Simulation summary

crystal  symmetry  system  method  result  lab value
ordered W0.75Mo0.25S0.5Se1.5  #156  biaxially strained by +1.6% in the (0001) plane  PBE+D3(BJ)  cell parameter a 3.299 angstrom; unit-cell parameter c 25.07 angstrom; theoretical density 8.330 g cm⁻³; nearest-neighbor distance averaged over all atoms 2.503 angstrom; minimum first-shell coordination distance d_min of Mo 2.427 angstrom; distance from molybdenum to the furthest atom in its first coordination sphere 2.540 angstrom  -
MgHo2Fe2  #127  -  DFT (PBE)  cell parameter a 7.200 angstrom; unit-cell parameter c 3.996 angstrom  -
TiWSi4  #38  biaxially strained by -0.8% in the (001) plane  DFT (PBE)  cell parameter a 3.863 angstrom; length of lattice vector b 3.354 angstrom; unit-cell parameter c 13.01 angstrom; theoretical density 6.778 g cm⁻³; nearest-neighbor distance averaged over all atoms 2.556 angstrom; minimum first-shell coordination distance d_min of Ti 2.616 angstrom  -
SrTl  #221  -  r2SCAN meta-GGA  cell parameter a 4.069 angstrom  a = 4.032 Å (CsCl type (B2), X-ray diffraction)
Ru3Co2Al5  P2/m  -  DFT (PBE)  cell parameter a 6.580 angstrom; length of lattice vector b 2.964 angstrom; unit-cell parameter c 6.587 angstrom; theoretical density 7.187 g cm⁻³; nearest-neighbor distance averaged over all atoms 2.526 angstrom; cell angle beta (conventional cell) 90.05 degrees  -
Na2NiO2  #36  -  DFT (PBE)  cell parameter a 2.851 angstrom; length of lattice vector b 10.17 angstrom; unit-cell parameter c 8.418 angstrom; theoretical density 3.720 g cm⁻³; nearest-neighbor distance averaged over all atoms 2.076 angstrom; minimum pair distance r_min around Ni sites 1.898 angstrom  a = 2.82, b = 10.14, c = 8.28 Å (diffraction, on the paper's own axes)
NiAl3 (nickel trialuminide)  #12  -  DFT (PBEsol)  cell parameter a 8.859 angstrom; length of lattice vector b 2.797 angstrom; unit-cell parameter c 4.600 angstrom; theoretical density 4.164 g cm⁻³; nearest-neighbor distance averaged over all atoms 2.564 angstrom; cell angle beta (conventional cell) 102.2 degrees  NiAl3 (ε, Pnma): density = 3.95 g/cm³
Cu2ZnTiSe4  #121  pressurized to 4 GPa  r2SCAN meta-GGA  cell parameter a 5.546 angstrom; unit-cell parameter c 10.87 angstrom; theoretical density 5.526 g cm⁻³; nearest-neighbor distance averaged over all atoms 2.375 angstrom; avg. NN distance at the Ti site (4 neighbors) 2.395 angstrom  -